LDA run on Ba5Ta4O15 (P-3m1), P substituting for O (site 1 of 3), 1 in 15 (remark: doubtful) finished: calculated widest DOS gap near the Fermi level EF = 0.821 eV [lab value: undoped Ba5Ta4O15 (layered perovskite type, P-3m1): band gap = 3.9 eV (powder)]
HSE06 run on Al7As7InP (Cm) finished: calculated widest DOS gap near the Fermi level EF = 2.042 eV, calculated occupied-unoccupied gap = 2.042 eV
HSE06 run on Ag3MnO8P2 (P-1) finished: calculated widest DOS gap near the Fermi level EF = 2.860 eV, calculated occupied-unoccupied gap = 2.860 eV, maximum local spin moment = 3.491 Bohr magnetons
HSE06 run on ordered Hg0.75Zn0.25Te (Amm2), As atom occupying a Te lattice site (AsTe) (next to 3 Hg and 1 Zn), x_As = 12.5% finished: calculated widest DOS gap near the Fermi level EF = 0.293 eV, calculated occupied-unoccupied gap = 0.000 eV
HSE06 run on LiCu3TiTe4 (P-43m), Cd substituting for Li, 1 in 4 finished: calculated widest DOS gap near the Fermi level EF = 0.777 eV, calculated occupied-unoccupied gap = 0.765 eV, total spin magnetic moment of the cell = 1 Bohr magnetons, maximum local spin moment = 0.290 Bohr magnetons [lab value: undoped LiCu3TiTe4 (P-43m): band gap = 1.34 eV (powder, diffuse reflectance)]
PBEsol run on I6In2RbY (R3), neutral native Y interstitial (Y_i), 30 atoms per supercell finished: calculated widest DOS gap near the Fermi level EF = 0.796 eV, calculated occupied-unoccupied gap = 0.176 eV
r2SCAN run on FH3K4 (Pm-3m), neutral F vacancy defect (VF), 32 atoms per supercell finished: calculated widest DOS gap near the Fermi level EF = 2.562 eV, calculated occupied-unoccupied gap = 0.981 eV
HSE06+D3(BJ) run on HgP2 (Cm), Sb atom occupying a P lattice site (SbP) (site 2 of 2), site fraction 1/24 finished: calculated widest DOS gap near the Fermi level EF = 0.641 eV, calculated occupied-unoccupied gap = 0.641 eV
HSE06 run on Rb3Li2I5 (Immm) finished: calculated widest DOS gap near the Fermi level EF = 4.445 eV, calculated occupied-unoccupied gap = 4.445 eV
r2SCAN+D3(BJ) run on AuKMgSe2 (P2/c) finished: calculated widest DOS gap near the Fermi level EF = 2.466 eV, calculated occupied-unoccupied gap = 2.466 eV
PBE0 run on AgC2N3 (Pnma) finished: calculated widest DOS gap near the Fermi level EF = 5.608 eV, calculated occupied-unoccupied gap = 5.608 eV
optB88-vdW run on Al2B5N7 (Cm), neutral B vacancy defect (VB) (site 2 of 3), 42 atoms per supercell finished: calculated widest DOS gap near the Fermi level EF = 1.755 eV, calculated occupied-unoccupied gap = 0.180 eV
HSE06 run on Cs2Pt3S4 (Fmmm) finished: calculated widest DOS gap near the Fermi level EF = 2.681 eV, calculated occupied-unoccupied gap = 2.681 eV
HSE06 run on Al2In5P7 (P1), Zn atom occupying an In lattice site (ZnIn) (site 2 of 5), site fraction 1/10 finished: calculated widest DOS gap near the Fermi level EF = 1.974 eV, calculated occupied-unoccupied gap = 0.000 eV
r2SCAN run on LiMoS2 (P-1), Se atom occupying a S lattice site (SeS) (site 3 of 4), site fraction 1/24 finished: calculated widest DOS gap near the Fermi level EF = 1.144 eV, calculated occupied-unoccupied gap = 1.144 eV
r2SCAN run on Ba3Zr2PbO9 (P-3m1), Sc substituting for Zr, 1 in 6 finished: calculated widest DOS gap near the Fermi level EF = 3.347 eV, calculated occupied-unoccupied gap = 0.000 eV
r2SCAN run on MgPbF6 (R-3), Bi substituting for Pb, 1 in 4 finished: calculated widest DOS gap near the Fermi level EF = 4.181 eV, calculated occupied-unoccupied gap = 0.535 eV
GAM run on SrAlSiN3 (P21), neutral Si-on-Al antisite, 48-atom cell (remark: doubtful: the moment doesn't fit the electron count, so bands are partly filled on this k-mesh) finished: calculated widest DOS gap near the Fermi level EF = 3.388 eV, calculated occupied-unoccupied gap = 0.000 eV
HSE06 run on MnO6PbTe (P312), neutral O vacancy defect (VO), 27 atoms per supercell (remark: not the ground state) finished: calculated widest DOS gap near the Fermi level EF = 1.454 eV, calculated occupied-unoccupied gap = 1.454 eV, total spin magnetic moment of the cell = 9 Bohr magnetons, maximum local spin moment = 2.820 Bohr magnetons
HSE06 run on cubic perovskite TlMnCl3 (Pm-3m), neutral Li interstitial, 30-atom cell finished: calculated widest DOS gap near the Fermi level EF = 3.872 eV, calculated occupied-unoccupied gap = 0.499 eV, total spin magnetic moment of the cell = 1 Bohr magnetons, maximum local spin moment = 4.556 Bohr magnetons
HSE06 run on ordered Cd0.375Hg0.625Te (Cm) finished: calculated widest DOS gap near the Fermi level EF = 0.396 eV, calculated occupied-unoccupied gap = 0.396 eV
r2SCAN+SOC run on Sc2Ga3AlN6 (C2/m), P substituting for N (next to 2 Al, 1 Ga and 3 Sc), 1 in 18 finished: calculated widest DOS gap near the Fermi level EF = 1.778 eV, calculated occupied-unoccupied gap = 1.778 eV
HSE06 run on Ba2Br2CN2 (C2/m), Se atom occupying a Br lattice site (SeBr), site fraction 1/8 finished: calculated widest DOS gap near the Fermi level EF = 3.456 eV, calculated occupied-unoccupied gap = 1.322 eV, total spin magnetic moment of the cell = 1 Bohr magnetons, maximum local spin moment = 0.795 Bohr magnetons
r2SCAN run on scheelite-type BaWO4 (I41/a), Cs substituting for Ba, 1 in 4 finished: calculated widest DOS gap near the Fermi level EF = 5.049 eV, calculated occupied-unoccupied gap = 0.000 eV